Simulation summary

MoVS$_4$, nanosheet; PBEsol; mean distance to the closest neighbouring atom: 2.346 Å; vertical distance between the top and bottom atoms: 3.094 Å; unit-cell parameter a: 3.120 Å; unit cell dimension b: 5.409 Å; ⟨d$_{NN}$⟩ (Mo site, 6-fold coordination): 2.393 Å
BaCaW$_2$O$_8$ (I$\bar{4}$); SCAN (remark: doubtful); hole effective mass (harmonic mean over directions): 2.491 m_e
YAl2N3 (P21/m); HSE06; calculated E$_g$: 2.63 eV
Al4PAs3 (Cm); PBE; static k value: 11.3
Pb$_8$S$_6$SeTe (R$\bar{3}$m), ε_[0001] = -0.5%, uniaxial; WC (remark: doubtful); hole effective mass (harmonic mean over directions): 0.117 m_e
CdZn$_3$F$_8$ (C2/m); LDA (remark: doubtful); hole effective mass (harmonic mean over directions): 2.167 m_e
Sn$_5$S$_3$Se$_7$ (Cm); PET-OMAD-S+D3(BJ) (machine-learned potential); volume: 22.8 Å³ per atom
RbFePBr (Cc), ε_[001] = +3%, uniaxial; r2SCAN (remark: doubtful); near-Fermi-level density of states (DOS, window half-width ≈ 0.2 eV): 0.550 states/eV per atom
LiSbSe$_2$ (Cm); PET-MAD-S 1.6 (machine-learned potential); volume: 24.4 Å³ per atom
Mg$_3$P$_2$ (P$\bar{3}$m1); HSEsol; calculated direct gap E$_g$,dir: 2.553 eV; vs measured: Mg3P2 (Ia-3): band gap 1.6 eV (approximate value)
D022 TaAl3 (I4/mmm), -2% uniaxial strain along [001]; EAM (force field); softest optical mode frequency at q = 0 (negative if unstable): 117.5 cm-1
InAl$_4$GaN$_6$ (P3m1); PET-OMat-S (machine-learned potential); volume: 11.7 Å³ per atom
Mn2GaSi (Pmn21), spins alternating (100) planes; PBE; volume: 12.8 Å³ per atom
Pb$_2$SnTiS$_6$ (Amm2); PET-OMat-S (machine-learned potential); softest optical mode frequency at q = 0 (negative if unstable): -73.45 cm-1
cadmoselite (CdSe); PBEsol; shear modulus (VRH average): 15.16 GPa; Young's modulus (Voigt–Reuss–Hill average): 41.50 GPa; elastic tensor component C$_{11}$: 74.16 GPa; elastic tensor component C$_{12}$: 45.25 GPa; elastic tensor component C$_{13}$: 38.23 GPa; vs measured: shear modulus 15.3 GPa, Young's modulus 42 GPa, C11 74.1 GPa (hexagonal, single crystal, constant electric field), C12 45.2 GPa (hexagonal, point group 6mm, single crystal), C13 38.9 GPa
C49 TiSi2 (Cmcm), -2% uniaxial strain along [010]; LDA; near-Fermi-level density of states (DOS, window half-width ≈ 0.2 eV): 0.267 states/eV per atom
CuInO$_2$ (P3m1), biaxial ε$_∥$ = -2.25%, (0001) plane; LDA; near-Fermi-level density of states (DOS, window half-width ≈ 0.2 eV): 0.428 states/eV per atom; mean Fermi speed: 1.947 10⁵ m/s; energy relative to the unstrained structure: 8.281 meV atom⁻¹; avg. in-plane stress (+ = tension): -4.466 GPa
GeSi$_2$ (P3m1), biaxial ε$_∥$ = -2.4%, (11$\bar{2}$0) plane; revPBE; volume: 21.0 Å³ per atom
Pt (Fm-3m); PBE; near-Fermi-level density of states (DOS, window half-width ≈ 0.2 eV): 1.872 states/eV per atom; mean Fermi speed: 4.127 10⁵ m/s; shear modulus (VRH average): 55.48 GPa; Young's modulus (Voigt–Reuss–Hill average): 155.0 GPa; elastic tensor component C$_{11}$: 309.5 GPa; elastic tensor component C$_{12}$: 219.8 GPa; vs measured: shear modulus 61 GPa (fcc), Young's modulus 173 GPa (293 K, 99.9% Pt), C11 347 GPa (cubic, single crystal, 298 K), C12 251 GPa (cubic, single crystal, 298 K)
Mg4ZnCdO6 (Pm), -0.5% biaxial strain in the (001) plane; r2SCAN; unit-cell parameter a: 5.262 Å; unit cell dimension b: 3.027 Å; c lattice constant: 7.508 Å; mass density: 5.153 g/cm³; mean distance to the closest neighbouring atom: 2.107 Å; shortest center-to-vertex distance in the Mg coordination polyhedron: 2.063 Å
Ag$_4$InBi (P$\bar{6}$m2), P = 8 GPa; PBE; near-Fermi-level density of states (DOS, window half-width ≈ 0.2 eV): 0.309 states/eV per atom
PbZnSSe (P6$_3$mc), at the lattice parameters of PbCdSSe; HSE06@PBE; calculated E$_g$: 1.50 eV
Ni$_4$GeSi$_3$ (Pm); PBEsol; near-Fermi-level density of states (DOS, window half-width ≈ 0.2 eV): 0.275 states/eV per atom
Ba$_2$InSbSe$_5$ (Cmc2$_1$), biaxial ε$_∥$ = +1.5%, (001) plane; LDA; unit-cell parameter a: 4.321 Å; unit cell dimension b: 19.04 Å; c lattice constant: 12.67 Å; mass density: 5.774 g/cm³; mean distance to the closest neighbouring atom: 2.769 Å; shortest center-to-vertex distance in the Ba coordination polyhedron: 3.235 Å; vs measured: Ba2InSbSe5 (Cmc21): a = 4.305, b = 18.968, c = 13.034 Å (153 K, X-ray diffraction, on the paper's own axes); unstrained Ba2InSbSe5 (orthorhombic): density 5.65 g/cm³ (153 K, calculated from X-ray cell)
K2InGaSe4 (I-42m); PBEsol; elastic tensor component C$_{13}$: 9.35 GPa; elastic tensor component C$_{33}$: 80.61 GPa; elastic tensor component C$_{44}$: 11.27 GPa; Poisson's ratio ν$_H$ in the Hill approximation: 0.253; longitudinal wave speed c$_L$ in a polycrystal: 3.128 km/s; S-wave velocity of the polycrystalline material: 1.800 km/s
Fe$_4$N (Pm$\bar{3}$m), ε_[001] = +0.5%, uniaxial; revPBE; near-Fermi-level density of states (DOS, window half-width ≈ 0.2 eV): 1.274 states/eV per atom; spin polarisation near the Fermi level: -34.87 %; largest local magnetic moment (spin contribution): 2.924 μB; vs measured: unstrained Fe4N (E2_1 cubic, Pm-3m): ordered moment 2.01 μB (for Fe, 3c site)
InGa$_3$TeSe$_3$ (P3m1), ε_[11$\bar{2}$0] = +3%, uniaxial; PET-OMat-S+D3(BJ) (machine-learned potential); volume: 27.4 Å³ per atom
CoNi2Cu2 (I4/mmm); r2SCAN; magnetization M: 0.61 μ_B/atom
TaSi2C3 (Cm); PBE (remark: doubtful: it includes the strain energy of another functional's geometry); formation enthalpy: 0.52 eV/atom
TiVO$_4$ (R$\bar{3}$m), at the lattice parameters of TiZrO$_4$; BLYP; magnetization M: 0.17 μ_B/atom
Si3Ge5 (P-43m), -1% biaxial strain in the (001) plane; PBE; softest optical mode frequency at q = 0 (negative if unstable): 84.27 cm-1
NaS (F$\bar{4}$3m); LDA (remark: doubtful: it includes the strain energy of another functional's geometry); E − E(P$\bar{6}$2m): 840.2 meV atom⁻¹